Calculated properties

1. BiSbSeTe2 in R3m, sheet, 2 layers: HSE06@PBE calculated band gap 0.66 eV
2. CdMnTe₂ in No. 156, (112̄0) face, 9.0 Å thin film: HSE06 (remark: not the ground state) calculated band gap 2.14 eV; vs experiment: bulk CdMnTe2 (alloy, F-43m): band gap 2.1 eV (293 K, optical absorption edge)
3. β-silicon nitride in No. 176, (0001) face, 4.4 Å thin film: PBE0@PBE calculated band gap 3.35 eV; vs experiment: bulk Si3N4 (amorphous): band gap 5.0 eV (298 K)
4. PbPTe₃ in No. 148, ultrathin sheet, 1L: HSE06@PBE calculated band gap 1.58 eV
5. MgO in Fm-3m: AM05 calculated band gap 4.39 eV; vs experiment: band gap 7.77 eV (rocksalt, 300 K)
6. titanium carbide (TiC), (001)-oriented slab, around 13 angstroms thick, outermost titanium swapped out for zirconium: PBEsol calculated band gap 0.00 eV
7. rock-salt YN in Fm-3m, (001) surface, 7.4 Å film: LDA calculated band gap 0.26 eV; vs experiment: bulk YN (Fm-3m): band gap 1.5 eV
8. PdTe2 in P-3m1, (10-10) surface, 14.1 Å film: PBE calculated band gap 0.00 eV; vs experiment: bulk PdTe2 (C6, P-3m1): band gap 0 eV (a metal, no gap)